DFT results

Crystal & Space group & System & Theory & Remark & Result & lab value \\
\hline
Ga2 Hf1 Mg2 Rh2 Zr1 & Fmm2 & - & PET-MAD-S 1.6 (machine-learned potential) & - & polycrystalline shear modulus in the Voigt-Reuss-Hill approximation 45.00 GPa; aggregate Young's modulus Y (VRH) 116.5 GPa; maximum phonon frequency at Γ (simulation cell) 303.0 1/cm; total energy minus that of the P-4m2 configuration in which 100% of pairs are unlike 16.10 meV atom⁻¹; VRH Poisson's ratio 0.294; polycrystalline longitudinal sound velocity 4.404 km/s & - \\
Ba2 O9 Pb1 Ru3 & R-3m & - & DFT-PBEsol & - & average volume per atom 13.2 A^3/atom & - \\
Zr5Ru4In & P4/mmm & -1.2% uniaxial strain along [100] & DFT-r2SCAN & - & lattice constant c 17.49 Å; ρ 8.895 g cm⁻³; mean nearest-neighbour distance 2.840 Å; shortest Zr–neighbor distance in the first coordination shell 2.798 Å; largest Zr–ligand distance in the first coordination shell 3.280 Å; average transverse strain 0.368 % & - \\
Fe3 Ni7 Pd1 Pt1 & Pmm2 & - & DFT-r2SCAN & - & unit-cell edge length a 3.604 Å; lattice parameter b 3.615 Å; lattice constant c 10.81 Å; ρ 10.37 g cm⁻³; mean nearest-neighbour distance 2.516 Å & - \\
MnPd2PtNi4 & P4/mmm & - & DFT-r2SCAN & - & magnetization M 1.02 μB per atom & - \\
RuNi3Cu4 & Cmm2 & +2.25% shear strain between [010] and [100] & DFT-HSE06 & - & magnetization M 0.51 μB per atom & - \\
Mn2 N3 Sr1 & Cmcm & (010)-plane biaxial strain: -0.75% & MACE-MPA-0 (machine-learned potential) & - & average volume per atom 13.5 A^3/atom & - \\
Al7 Ba2 In1 Ir2 & P2/m & - & DFT (LDA) & doubtful & DOS within ~0.4 eV of EF 0.333 states/eV per atom & - \\
Lu1 Pd4 & I4/m & - & PET-OMAD-S (machine-learned potential) & - & polycrystalline shear modulus in the Voigt-Reuss-Hill approximation 50.90 GPa; aggregate Young's modulus Y (VRH) 136.9 GPa; elastic constant C11 209.8 GPa; elastic constant C12 114.6 GPa; elastic constant C13 123.3 GPa; elastic constant C33 184.5 GPa & - \\
Ca3 O1 Si1 & Imma & - & MS-B86bl & - & average volume per atom 21.7 A^3/atom & Ca3 O1 Si1 (Pnma): volume = 20.98 Å³/atom (diffraction) \\
D019 Ni₃In & - & under an applied pressure of 12 GPa & DFT-PBEsol & - & DOS within ~0.2 eV of EF 1.128 states/eV per atom; electron spin polarization in an energy window around EF -31.88 %; largest atomic spin magnetic moment 0.147 μB & - \\
Pb5Se4Te & P3m1 & - & SevenNet-l3i5 (machine-learned potential) & without LO-TO splitting & highest phonon wavenumber at q = 0 (without LO–TO splitting) 130 1/cm & - \\
Al1 As6 Ga1 In4 & Cm & - & DFT-PBEsol & - & average volume per atom 26.3 A^3/atom & - \\
Au4 La1 Sn1 & F-43m & - & DFT-r2SCAN & - & formation energy -0.48 eV per atom & - \\
Ag1 Te2 Y1 & I-42d & - & DFT-PBEsol & - & effective mass of electrons 1.02 mₑ & - \\
Ge2 Si2 Ti1 V1 & F222 & - & DFT-r2SCAN & - & formation energy -0.33 eV per atom & - \\